Co4Ni (space group Immm, #71), (100) plane strained biaxially by -2% | GGA-PBEsol (remark: doubtful) | E(ε) − E(0) 12.91 meV per atom
C10H12Cl2AgN4O2 (space group P-1, #2), P = 3 GPa | rVV10 (remark: doubtful: the average over energy may be far from the value at the Fermi level itself, and can even change the other way) | density of states N(E) averaged over approximately E_F ± 0.4 eV 0.088 states/eV per atom
AlB2-type TaB2 (space group P6/mmm, #191), +1.2% axial strain in the [11-20] direction | GGA-PBEsol (remark: without LO-TO splitting) | highest phonon wavenumber at q = 0 (without LO–TO splitting) 808 cm-1
Sc2AgGa2 (space group P4/mbm) | HISS | min. optical phonon freq. at Γ (imag. as negative) 69.01 cm-1
La2Lu2Ge2O (space group I4/mmm) | r²SCAN | C33 143.6 GPa | C44 32.74 GPa | Hill-averaged Poisson ratio 0.259 | polycrystalline longitudinal sound velocity 4.252 km s⁻¹ | transverse sound velocity v_t of the polycrystalline aggregate 2.426 km s⁻¹ | Debye temperature from elastic wave velocities 280.8 K
Ta3Nb2Rh (space group P4/mmm, #123), (001) plane strained biaxially by +0.75% | GGA-PBEsol | volume 17.0 A^3/atom
PbGeBr4 (space group C2, #5) | r²SCAN+rVV10 | a 12.66 Å | cell parameter along the b axis 4.351 Å | c 7.269 Å | ρ 5.062 g/cm^3 | mean nearest-neighbour (NN) spacing 2.734 Å | ∠(a, c) of the conventional cell 100.8 °
MnNiZn6 (space group I4/mmm, #139) | r²SCAN | reflectivity R(λ = 589 nm) 54.52 % | RI at 589 nm 2.691 | extinction coefficient at 589 nm 3.169 | RI at 193 nm 0.913 | extinction coefficient at 193 nm 2.188
Mg2LaNi9 (space group R-3m) | GGA-PBEsol | density of states N(E) averaged over approximately E_F ± 0.4 eV 1.104 states/eV per atom
GeCoSi (space group Pnma, #62) | r²SCAN | volume 13.4 A^3/atom
Ce2Zn17 (space group R-3m, #166) | MS-B86bl | net magnetic moment μ 0.09 μ_B/atom
Ti3Co2RuSi3 (space group Cm, #8) | r²SCAN | volume 14.9 A^3/atom
PbZnSeTe (space group Cc, #9) | GGA-PBEsol | formation enthalpy -0.38 eV/atom
Ta3VNi2 (space group Fmm2, #42) | r²SCAN+rVV10 | density of states N(E) averaged over approximately E_F ± 0.2 eV 0.940 states/eV per atom
Na3Ba3As2Bi (space group P-62m, #189), P = 1.5 GPa | r²SCAN | hole conductivity effective mass (directional harmonic mean) 0.308 mₑ
CaBe2Ge2-type YIr2Si2, +1.2% axial strain in the [001] direction | r²SCAN | a 4.095 Å | c 9.943 Å | ρ 10.54 g/cm^3 | mean nearest-neighbour (NN) spacing 2.546 Å | minimum first-shell coordination distance d_min of Si 2.384 Å | longest Si–neighbour distance in the first coordination sphere 2.423 Å [experiment: unstrained YIr2Si2 (P4/nmm): a = 4.072, c = 9.72 Å (293 K, diffraction)]
FeWO4 (space group P-1, #2) | r²SCAN | net magnetic moment μ 0.67 μ_B/atom
Ca2TiGeO6 (space group I4/m, #87) | r²SCAN | volume 10.8 A^3/atom
BaSrHfS4 (space group Cmmm, #65) | r²SCAN | total energy with respect to the I4mm-ordered phase 0.189 meV per atom
B2 PdAl (space group Pm-3m, #221) | EAM (force field) | volume 16.1 A^3/atom
C14H12F12I2N2 (space group P-1, #2), P = 4 GPa | DFT-LDA | calculated energy gap 3.40 eV
AgCu2GaS4 (space group Pmn21, #31), -3% strain along the [001] axis, no transverse cell relaxation | BLYP | density of states N(E) averaged over approximately E_F ± 0.4 eV 0.652 states/eV per atom
SO2 (space group Aea2), -2% uniaxial strain along [010] | HSE06+D3 | calculated lowest direct band-gap energy E_dir 5.196 eV | hole conductivity effective mass (directional harmonic mean) 1.982 mₑ | E(ε) − E(0) 0.395 meV per atom | applied uniaxial stress (σ > 0 for tension) -0.193 GPa
Ti6AlGa2N3 (space group C2/m, #12), C2/m-ordered, unlike-pair fraction 67% | HSE12s | density of states N(E) averaged over approximately E_F ± 0.4 eV 0.338 states/eV per atom
Re2CrMn3 (space group R-3m, #166) | HSE | calculated energy gap 0.00 eV
WMnFeGa (space group P4222) | MACE-MPA-0 (machine-learned potential) | formation enthalpy -0.05 eV/atom
hexagonal SrNiO3 (space group P63/mmc), +3% uniaxial strain along [1-100], other dimensions held | GGA-PBEsol (remark: doubtful) | electron band mass 1.33 mₑ
AgGaSO (space group P1, #1), P1-ordered, unlike-pair fraction 55% | GGA-PBEsol (remark: doubtful: a label or description may not fit the structure that was computed) | absorption edge at α = 10 μm⁻¹ 2.477 eV | reflectivity R(λ = 589 nm) 23.42 % | RI at 589 nm 2.856 | extinction coefficient at 589 nm 0.225 | RI at 193 nm 2.212 | extinction coefficient at 193 nm 1.520
YGa3 (space group Pm-3m, #221), -3% biaxial (001) strain at constant perpendicular cell length | GGA-PBEsol | density of states N(E) averaged over approximately E_F ± 0.2 eV 0.403 states/eV per atom | E(ε) − E(0) 23.18 meV per atom | average in-plane stress (σ_xx + σ_yy)/2 (tensile > 0) -6.727 GPa
Au3Zn8 (space group C2/m, #12) | HSE | density of states N(E) averaged over approximately E_F ± 0.4 eV 0.181 states/eV per atom
Ca3Ag2Sn2P4 (space group P-3m1, #164) | TM (remark: doubtful: it includes the strain energy of another functional's geometry) | formation enthalpy -0.59 eV/atom
C15 TaCo2 (space group Fd-3m, #227) | SevenNet-l3i5 (machine-learned potential) | Hill-averaged shear modulus G_H 78.79 GPa | polycrystalline Young's modulus (Hill) 214.8 GPa | C11 339.8 GPa | C12 222.2 GPa | C44 95.85 GPa | Hill-averaged Poisson ratio 0.363